First-principles data

Task: estimate the DFT (PBEsol) result for a film, in (100) orientation, of Au7Pd5 (about 13 Å thick ({10-12} on the underlying hexagonal axes), with Cd for the outermost Au).
Answer: work function φ 4.90 eV

Task: estimate the PET-OMat-S (machine-learned potential) result for Zr12Al5InN6 (space group P-62m).
Answer: E_form -1.12 eV atom⁻¹

Task: estimate the SevenNet-0 (machine-learned potential) result for neutral Sn_i in NbPt2S8Sn (space group C2/m, no. 12) (24-atom cell, from the pure elements) (remark: doubtful: it includes the strain energy of another functional's geometry).
Answer: E_form 0.83 eV

Task: estimate the HSE06 hybrid DFT result for the (100) Co5MnZn2 surface (space group I4/mmm, no. 139) (8.0 Å film).
Answer: calculated band gap 0.00 eV

Q: What does r2SCAN meta-GGA give for Au_Co (site 2 of 2) in Co3RuSi8 (space group Fmmm, no. 69) (1 in 6)?
A: The cell parameter a is 7.557 angstrom, the cell length b is 7.517 angstrom, the c is 11.49 angstrom, the average of the 8 shortest interatomic distances from the doping site is 2.556 angstrom and the relative change in volume per atom is 3.761 %.

Q: What does r2SCAN meta-GGA give for Co2NiTi (space group P4/mmm, no. 123) (remark: doubtful)?
A: The mean density of states in a window of roughly ±0.4 eV centred on E_F is 0.518 states/eV per atom, the spin polarisation in the vicinity of the Fermi level is -82.98 % and the maximum spin magnetic moment on a single atom is 1.338 Bohr magnetons.

Task: estimate the DFT (PBEsol) result for Co2Ni2Cu3 (space group R3m).
Answer: E_form 0.04 eV atom⁻¹

Q: What does MACE-MPA-0 (machine-learned potential) give for La_Zr (site 1 of 4) in Te6Zr5 (space group P-3m1, no. 164) (1 in 15)?
A: The ΔE_sub is -0.64 eV.

Q: What does optB88-vdW give for 1T-PdTe2?
A: The mean density of states in a window of roughly ±0.4 eV centred on E_F is 0.491 states/eV per atom.

Q: What does DFT (PBEsol) give for BaC2Fe2 (space group I4/mmm, no. 139)?
A: The mean density of states in a window of roughly ±0.4 eV centred on E_F is 0.726 states/eV per atom.

As measured, GeMgO3 (phase not stated) has a refractive index of 1.755 (at 589 nm, middle principal value).
Q: What does TASK give for GeMgO3 ilmenite?
A: The reflectance at 589 nm is 6.964 %, the RI at 589 nm is 1.717, the imaginary part of the refractive index at 589 nm is 0.000, the RI at 193 nm is 2.036 and the imaginary part of the refractive index at 193 nm is 0.155.

Q: What does PET-OMat-S (machine-learned potential) give for Bi_Cu in chalcopyrite BCuSe2 (space group I-42d, no. 122) (1 in 10)?
A: The ΔE_sub is 3.41 eV.

Q: What does DFT (PBEsol) give for Re substituting for Mn in Mn2AlB2 (space group P4/mbm) (1 in 12)?
A: The mean density of states in a window of roughly ±0.4 eV centred on E_F is 0.553 states/eV per atom, the spin polarisation in the vicinity of the Fermi level is 32.00 %, the total magnetic moment per cell is 5.283 Bohr magnetons and the maximum spin magnetic moment on a single atom is 0.569 Bohr magnetons.

Q: What does DFT-LDA give for the (110) surface of Ti4AuIn3 (space group P4/mmm) (10.4 Å film)?
A: The work function φ is 4.05 eV.

Q: What does optPBE-vdW give for the (010) AgCu9 surface (space group C2/m, no. 12) (7.2 Å film)?
A: The work function φ is 4.71 eV.

Q: What does r2SCAN meta-GGA give for CoGe4Ir3Ti4 (space group Pm, no. 6)?
A: The mean bond length at the Ir site for 12-fold coordination is 2.755 angstrom and the mean bond length at the Co site for 12-fold coordination is 2.716 angstrom.

Q: What does r2SCAN+SOC give for neutral S_Ge in Ge2SSe3Y6 (space group P-1, no. 2) (36-atom cell, from the pure elements) (remark: doubtful: it includes the strain energy of another functional's geometry)?
A: The E_form is -2.12 eV.

Q: What does DFT (PBEsol) give for In3Se2 (space group Fdd2)?
A: The mean density of states in a window of roughly ±0.4 eV centred on E_F is 0.249 states/eV per atom.

Task: estimate the DFT (PBEsol) result for Al5Bi4InP2 (space group P1, no. 1).
Answer: atomic volume 28.5 Å3/atom

Q: What does SevenNet-0 (machine-learned potential) give for the (11-20) HfOZr surface (space group P3m1, no. 156) (8.1 Å film)?
A: The surface energy is 1.53 J/m^2.

Task: estimate the r2SCAN+rVV10 result for the (100) CuPt4 surface (space group I4/m, no. 87) (9.1 Å film).
Answer: surface energy 2.80 J/m^2

Task: estimate the r2SCAN meta-GGA result for neutral Ti_In in InN2Ti4Zn (space group P-6m2, no. 187) (32-atom cell, from the pure elements).
Answer: E_form 0.60 eV

Task: estimate the HSE06 hybrid DFT result for neutral S_i in Cd5HgS3Se3 (space group Cm, no. 8) (36-atom cell, from the pure elements).
Answer: E_form 1.23 eV

In experiments on Cl6HoNa3 (P21/c), the volume is 25.39 Å³/atom (293 K, diffraction).
Q: What does PET-OMat-S (machine-learned potential) give for Cl6HoNa3 (space group P21/c, no. 14)?
A: The atomic volume is 26.0 Å3/atom.

Task: estimate the vdW-DF3-opt2 result for CaP4 (space group P21/c, no. 14).
Answer: calculated band gap 0.34 eV

Q: What does DFT (PBEsol) give for Pt_Au (site 2 of 2) in AuCsF4 (space group C2/m, no. 12) (1 in 4) (remark: doubtful: it relaxed to a cell whose proportions differ from the given one's by over 8%)?
A: The total magnetic moment per cell is 1 Bohr magnetons and the maximum spin magnetic moment on a single atom is 0.531 Bohr magnetons.

Task: estimate the r2SCAN meta-GGA result for In_Ta in 6H-Ba4O9Ta2 (space group P63/m, no. 176) (1 in 4).
Answer: calculated maximum gap around the Fermi energy 3.633 eV and calculated electronic gap between occupied and empty levels 0.258 eV

Q: What does HSE06 hybrid DFT give for Si_In (site 2 of 6) in In2NP (space group P3m1, no. 156) (1 in 18)?
A: The calculated electronic gap between occupied and empty levels is 0.000 eV.

Task: estimate the PET-OMAD-S (machine-learned potential) result for neutral Va_Rh (10-fold site) in Rh5Sn7 (space group I4mm, no. 107) (36-atom cell, Sn-rich).
Answer: E_form 0.40 eV

Q: What does r2SCAN meta-GGA give for Au12Cu3Mn (space group P4/mmm, no. 123) (remark: doubtful)?
A: The mean density of states in a window of roughly ±0.4 eV centred on E_F is 0.321 states/eV per atom.

Q: What does r2SCAN meta-GGA give for Ga_Co (site 1 of 2) in Co3FeSc4 (space group I4/mmm, no. 139) (1 in 12)?
A: The ΔE_sub is -0.61 eV.

Task: estimate the DFT (PBEsol) result for the (100) surface of Rh4Zn3Sb (space group I4/mmm) (10.8 Å film).
Answer: mean density of states in a window of roughly ±0.2 eV centred on E_F 0.461 states/eV per atom